Simulation summary

SrTiO₃ [R3m, No. 160] | DFT-r2SCAN | V/N: 12 Å³ per atom [experimental value: SrTiO3 (Pm-3m): volume = 11.85 Å³/atom (diffraction)]